Calculated properties

Calculations on Mg2As2O7 (magnesium pyroarsenate) in C2/m (at 15 GPa) with hybrid DFT (HSE06) yield a computed band gap of 6.21 eV.
Calculations on hexagonal Mn3Ge in P63/mmc (-2.25% uniaxial strain along [0001]) with PBEsol+DMFT yield a computed band gap of 0.00 eV. Experimentally, unstrained Mn3Ge (phase not stated) has a band gap of 0 eV (a metal, no gap).
With DSH, we obtain for Y2WN4 in Fddd a computed band gap of 2.62 eV.
With PBE0, we obtain for Pd2Cl5F3 in Cm (-1.2% biaxial strain in the (001) plane) a computed band gap of 2.03 eV.
Calculations on InGaAsSb in P4mm (+1.5% biaxial strain in the (001) plane) with DFT (LDA) yield a computed band gap of 0.00 eV.
With HISS, we obtain for Ti2Rh2Co3Ni in Fmmm (+2.4% uniaxial strain along [001]) a computed band gap of 0.00 eV.
Calculations on Y3PdAg2 in P4/mmm (at 1 GPa) with hybrid DFT (HSE06) yield a computed band gap of 0.00 eV.
With WC, we obtain for Ge2BiSbS5 in Cm a computed band gap of 0.36 eV.
Calculations on Mg2Zn3O5 in I-4m2 with hybrid DFT (HSE06) yield a computed band gap of 3.12 eV. When Zn0.6Mg0.4O (alloy, wurtzite, P63mc) is measured, the optical gap is 4.35 eV (film, 298 K, approximate, excitonic absorption edge, barrier layers, optical transmittance).
With hybrid DFT (HSE06), we obtain for delafossite CuGaO2 in R-3m (at 5 GPa) a computed band gap of 2.58 eV. In experiments on CuGaO2 (R-3m) at ambient pressure, the band gap is 2.55 eV (powder, optical absorption).
Calculations on Pd3Mg2In in P-3m1 with DFT-PBEsol yield a computed band gap of 0.00 eV.
Calculations on MnRh2 in C2/m (on the lattice of MnPd2) with hybrid DFT (HSE06) yield a computed band gap of 0.00 eV.
With DFT (r2SCAN), we obtain for WMoAl2 in Pmmm a computed band gap of 0.00 eV.
With DFT (LDA), we obtain for Li2HfCl6 in R-3 (-3% uniaxial strain along [11-20]) a computed band gap of 3.82 eV.
Calculations on Ta3Co2In3 in P-62m with DFT-PBEsol yield a computed band gap of 0.00 eV.
With HSE12s, we obtain for Ni2Ag3 in R-3m (remark: doubtful: the run may have ended in a false, metastable or unconverged electronic or spin state) a computed band gap of 0.00 eV.